Simulation summary

Formula & Space group & Method & Remark & Result & lab value \\
\hline
GdS2 & P21/c & r²SCAN & - & maximum local magnetic moment 6.98 μB; μ0M 0.00 T; energy of the lowest non-ferromagnetic order relative to the ferromagnetic state -3 meV per magnetic atom & - \\
Ba2SnTcO6 & P4/mmm & r²SCAN & - & maximum local magnetic moment 1.52 μB; μ0M 0.00 T; energy of the lowest non-ferromagnetic order relative to the ferromagnetic state -343 meV per magnetic atom & - \\
VO & Pmmn & r2SCAN+rVV10 & - & maximum local magnetic moment 2.03 μB; μ0M 0.00 T; energy of the lowest non-ferromagnetic order relative to the ferromagnetic state -476.9 meV per magnetic atom & - \\
MnSnS2 & Pmmn & r²SCAN & - & maximum local magnetic moment 3.95 μB; μ0M 0.00 T; energy of the lowest non-ferromagnetic order relative to the ferromagnetic state -495.3 meV per magnetic atom & - \\
ZnMnFeF6 & P42nm & r2SCAN+U & - & maximum local magnetic moment 4.23 μB; μ0M 0.00 T; energy of the lowest non-ferromagnetic order relative to the ferromagnetic state -9 meV per magnetic atom & - \\
CuPdF6 & C2 & r²SCAN & - & maximum local magnetic moment 0.80 μB; μ0M 0.13 T; energy of the lowest non-ferromagnetic order relative to the ferromagnetic state 7 meV per magnetic atom & - \\
Mn2SiO4 & I-42d & r²SCAN & - & maximum local magnetic moment 4.01 μB; μ0M 0.00 T; energy of the lowest non-ferromagnetic order relative to the ferromagnetic state -81 meV per magnetic atom & Mn2SiO4 (tephroite, Pnma): ordered moment 4.33 μB (single crystal, for Mn, 20 K, M2 site, antiferromagnetic component, in applied magnetic field, polarized neutron diffraction) \\
Li3EuSb2 & P-3m1 & r2SCAN+rVV10 & - & maximum local magnetic moment 6.70 μB; μ0M 0.00 T; Fermi-level spin polarization magnitude 0.0 %; energy of the lowest non-ferromagnetic order relative to the ferromagnetic state -8 meV per magnetic atom & - \\
GdNi4Cd & F-43m & r²SCAN & - & maximum local magnetic moment 7.09 μB; μ0M 0.85 T; Fermi-level spin polarization magnitude 48 % & - \\
Cu3MnTe2S2 & Cmm2 & r²SCAN & - & maximum local magnetic moment 2.97 μB; μ0M 0.13 T; Fermi-level spin polarization magnitude 76 %; energy of the lowest non-ferromagnetic order relative to the ferromagnetic state 16 meV per magnetic atom & - \\
Li2Mn3O4 & R-3m & r²SCAN & - & maximum local magnetic moment 4.19 μB; μ0M 0.00 T; energy of the lowest non-ferromagnetic order relative to the ferromagnetic state -84.8 meV per magnetic atom & - \\
ScCo4Ni & F-43m & r²SCAN & - & maximum local magnetic moment 1.83 μB; μ0M 1.07 T; Fermi-level spin polarization magnitude 75 %; energy of the lowest non-ferromagnetic order relative to the ferromagnetic state 115.6 meV per magnetic atom & - \\
Li3Ni3CoO8 & R-3m & r²SCAN & - & maximum local magnetic moment 0.67 μB; μ0M 0.18 T; Fermi-level spin polarization magnitude 100 %; energy of the lowest non-ferromagnetic order relative to the ferromagnetic state 12 meV per magnetic atom & - \\
Ca2Cr2Ge2C & I4/mmm & r2SCAN+rVV10 & - & maximum local magnetic moment 2.06 μB; μ0M 0.39 T; Fermi-level spin polarization magnitude 84 %; energy of the lowest non-ferromagnetic order relative to the ferromagnetic state 10 meV per magnetic atom & - \\
RbKPd2F6 & Pmn21 & r²SCAN & - & maximum local magnetic moment 1.22 μB; μ0M 0.00 T; energy of the lowest non-ferromagnetic order relative to the ferromagnetic state -378 meV per magnetic atom & - \\
NaFeCl4 & P212121 & r2SCAN+rVV10 & - & maximum local magnetic moment 3.79 μB; μ0M 0.00 T; energy of the lowest non-ferromagnetic order relative to the ferromagnetic state -5 meV per magnetic atom & - \\
NiPdF6 & Fm-3m & r2SCAN+U & - & maximum local magnetic moment 1.69 μB; μ0M 0.00 T; energy of the lowest non-ferromagnetic order relative to the ferromagnetic state -28 meV per magnetic atom & NiPdF6 (LiSbF6 type, R-3): saturation moment per atom 0.177 μB (4.2 K, magnetization vs 1/H) \\
TiNiIn2 & Cmcm & r²SCAN & - & maximum local magnetic moment 0.52 μB; μ0M 0.00 T; Fermi-level spin polarization magnitude 0.0 %; energy of the lowest non-ferromagnetic order relative to the ferromagnetic state -7 meV per magnetic atom & - \\
NdMnGeH & P4/nmm & r²SCAN & 4f moments left out & maximum local magnetic moment 3.73 μB; μ0M 0.00 T; Fermi-level spin polarization magnitude 0.0 %; energy of the lowest non-ferromagnetic order relative to the ferromagnetic state -226 meV per magnetic atom & - \\
Ca5Mn4O10 & C2/m & r2SCAN+U & - & maximum local magnetic moment 4.15 μB; μ0M 0.00 T; energy of the lowest non-ferromagnetic order relative to the ferromagnetic state -14.2 meV per magnetic atom & - \\
CuFeCr4S8 & F-43m & PBE & - & maximum local magnetic moment 3.08 μB; μ0M 0.34 T; Fermi-level spin polarization magnitude 60 %; energy of the lowest non-ferromagnetic order relative to the ferromagnetic state -133 meV per magnetic atom & ordered moment 3.06 μB (powder, for Fe, neutron diffraction); Fe0.5Cu0.5Cr2S4 (alloy, F-43m): saturation moment per atom 0.4571 μB (4 K, SQUID magnetometry) \\
CaFe2B2 & I4/mmm & PBE & - & maximum local magnetic moment 0.84 μB; μ0M 0.30 T; Fermi-level spin polarization magnitude 43 %; energy of the lowest non-ferromagnetic order relative to the ferromagnetic state 7.4 meV per magnetic atom & - \\
MnNi4Sn & F-43m & r²SCAN & - & maximum local magnetic moment 3.97 μB; μ0M 0.85 T; Fermi-level spin polarization magnitude 52 %; energy of the lowest non-ferromagnetic order relative to the ferromagnetic state 126.4 meV per magnetic atom & - \\
Pb6Fe2O9 & I4/mmm & r2SCAN+U & - & maximum local magnetic moment 3.65 μB; μ0M 0.00 T; energy of the lowest non-ferromagnetic order relative to the ferromagnetic state -278.3 meV per magnetic atom & - \\